compound & symmetry & system & theory & remark & result & expt. \\
\hline
BiSbSe₂Te & - & sheet, in-plane strain: +0.75%, biaxial & DFT-LDA & - & strain energy 0.835 meV/atom; average in-plane stress σ2D (+ tensile, − compressive) 0.623 N/m & - \\
NbSiC₂ & #160 & - & GGA-PBEsol & - & formation energy per atom 0.1 eV atom⁻¹ & - \\
K₄SnO₄ & #2 & (001)-plane biaxial strain: -0.5% & HSE06@PBE & - & computed lowest direct bandgap 4.160 eV & - \\
La₂Mn₂O₇ & #36 & - & PBE+U & - & formation energy per atom -2.8 eV atom⁻¹ & - \\
HgZn₃S₄ & #115 & (001)-plane biaxial strain: -2.4% & r²SCAN & - & cell volume per atom 21 Å³ per atom & - \\
tetragonal ZrAl₃ & - & (001)-plane biaxial strain: +3% & PET-MAD-S 1.6 (machine-learned potential) & - & cell volume per atom 18 Å³ per atom & unstrained ZrAl3 (I4/mmm): volume 17.28 Å³/atom (diffraction) \\
anti-Ruddlesden-Popper Ca₄Sb₂O & #139 & - & GGA-PBEsol & without LO-TO splitting & highest optical phonon frequency at Γ 346 cm⁻¹ & - \\
MgAg₂ & #63 & - & optB88-vdW & - & cell volume per atom 18 Å³ per atom & - \\
CaS & #225 & same cell size and shape as SrS & revPBE & - & computed energy band gap 3.0 eV & unstrained CaS (Fm-3m): band gap 4.4 eV \\
PdIrSi & #38 & same cell size and shape as PdNiSi & revPBE & - & DOS within ~0.2 eV of EF 0.525 states/eV per atom & - \\
BaPtGe & #198 & - & r²SCAN & - & DOS within ~0.4 eV of EF 0.259 states/eV per atom & - \\
rock-salt GaN & #225 & - & GGA-PBE & - & ρ 7.127 g/cm3; average nearest-neighbor distance ⟨dNN⟩ 2.137 Å; cell length a 4.273 Å; mean bond length between the Ga site and its 6 nearest neighbours 2.137 Å & GaN (hexagonal, P63mc): density 6.1 g/cm³ (293 K) \\
W2MoS6 & - & sheet, +1% biaxial strain in its plane & GGA-PBEsol & - & CBM depth below vacuum 4.1 eV & - \\
3R-WS₂ & #160 & - & DFT-LDA & - & computed lowest direct bandgap 1.861 eV & smallest direct gap 2.06 eV (3R, 77 K, A exciton transition energy, exciton binding not added) \\
NiPdGe & #129 & same cell size and shape as IrPdGe & GGA-PBEsol & - & DOS within ~0.2 eV of EF 0.230 states/eV per atom & - \\
PdNi3 & C2/m & - & MACE-MPA-0 (machine-learned potential) & without LO-TO splitting & highest optical phonon frequency at Γ 245 cm⁻¹ & - \\
Ni₃Si₅P & #156 & - & SevenNet-0 (machine-learned potential) & - & cell volume per atom 13 Å³ per atom & - \\
Ge-II & - & - & GGA-PBEsol & - & ρ 6.570 g/cm3; average nearest-neighbor distance ⟨dNN⟩ 2.654 Å; cell length a 5.119 Å; cell length c 2.802 Å; mean bond length between the Ge site and its 6 nearest neighbours 2.703 Å & Ge (Fd-3m): density 5.36 g/cm³ (298 K) \\
Sc₂AlN₃ & #12 & - & GGA-PBE & - & formation energy per atom -1.6 eV atom⁻¹ & - \\
TiAl & R-3m & - & GGA-PBEsol & - & cell volume per atom 16 Å³ per atom & - \\
SnSi₅ & #156 & - & PET-OMAD-S (machine-learned potential) & - & cell volume per atom 22 Å³ per atom & - \\
PdNi₃GeSi₃ & #6 & - & GGA-PBE & - & cell volume per atom 13 Å³ per atom & - \\
VMoN2 & P-6m2 & - & MACE-MPA-0 (machine-learned potential) & - & formation energy per atom -0.7 eV atom⁻¹ & - \\
Ce2SnS5 & Pbam & +1% biaxial strain in the (100) plane, other dimensions held & DFT-LDA & - & total magnetic moment per atom 0.2 μB/atom & - \\
Ni₃Fe & #225 & - & GGA-PBE & - & cell volume per atom 11 Å³ per atom & Ni3Fe (Pm-3m): volume 11.14 Å³/atom (diffraction) \\
CuAl2-type FeSn₂ & - & ↑↓↑↓ spin stacking of (110) planes & GGA-PBEsol & - & total magnetic moment per atom 0.0 μB/atom & - \\
HfW₂VN₂ & #99 & under an applied pressure of 8 GPa & DFT-LDA & - & computed energy band gap 0.0 eV & - \\
MnTi2O4 & Fd-3m & +1% uniaxial strain along [110] & CHGNet 0.3.0 (machine-learned potential) & - & cell volume per atom 12 Å³ per atom & - \\
CuO & #166 & same cell size and shape as NiO & GGA-PBE & - & average nearest-neighbor distance ⟨dNN⟩ 2.096 Å; mean bond length between the Cu site and its 6 nearest neighbours 2.096 Å & - \\
Sc3AlO6 & R3 & - & GGA-PBEsol & - & lowest optical-branch frequency at the BZ center (negative for an imaginary mode) 216.6 cm⁻¹ & - \\
Pd₂In₇Sn₃ & #156 & - & GGA-PBEsol & - & cell volume per atom 25 Å³ per atom & - \\
AgZn2GaO4 & P2/m & at 6 GPa & GGA-PBEsol & - & cell volume per atom 11 Å³ per atom & - \\